DFT results

HoPd2Cu2In (Imm2) by the learned potential PET-OMat, at its own relaxed structure and not DFT's -> MLIP equilibrium volume V0 16.96 A^3/atom, formation energy (MLIP relaxation, no DFT) -0.543 eV per atom, MLIP hull distance at the MLIP-optimized geometry 6 meV atom⁻¹
K2SrTiO4 (I-4) by r2SCANh -> total magnetic moment per atom 0.00 μB per atom
ZrTiH4 (P4/mmm) by r2SCAN -> total magnetic moment per atom 0.00 μB per atom
columbium carbide (P63/mmc) by r2SCAN -> crystal density 7.77 g cm⁻³, energy above the convex hull of competing phases 18 meV atom⁻¹, cohesion energy 7.65 eV per atom, density of states at the Fermi level 0.24 per eV per atom [experimental value: NbC (B1, Fm-3m): cohesive energy = 8.136 eV per atom; NbC (rock-salt, Fm-3m): density = 7.6 g/cm³]
BeWN2 (P63mc) by r2SCAN -> volume 8.9 A^3/atom
Th6Pb2C (I4/mmm) by r2SCAN+rVV10 -> volume 27.9 A^3/atom
Li9SbAs2 (Immm) by HSE06 -> total magnetic moment per atom 0.00 μB per atom
CrSi2N4 (P63/mmc) by HSE06 -> calculated Eg^dir 0.94 eV
SnP2Se2S4 (P1) by HSE06 -> calculated Eg^dir 1.72 eV
Ba2CuO2I2 (C2/m) by r2SCAN+rVV10 -> maximum local magnetic moment 0.46 μB, saturation magnetic polarisation Js 0.00 T, energy by which FM order is favored over the best competing order -78.4 meV per magnetic atom
copper(I) hexafluoroarsenate (R-3m) by r2SCAN -> volume 12.9 A^3/atom
Ba2MnReO6 (R-3m) by r2SCAN -> maximum local magnetic moment 4.05 μB, saturation magnetic polarisation Js 0.17 T, absolute value of the spin polarization at EF 100 % [experimental value: Ba2MnReO6 (Fm-3m): saturation moment per atom = 0.391 μB]
K3AuSn2O3 (P-3m1) by HSE06 -> calculated band gap 1.51 eV
Th3ScSb5 (P63/mcm) by r2SCAN+rVV10 -> E_form -1.06 eV per atom
NaMgGaH6 (P-31c) by r2SCAN -> E_form -0.08 eV per atom
LiAlS2 (R-3m) by HSE06 -> E_form -1.36 eV per atom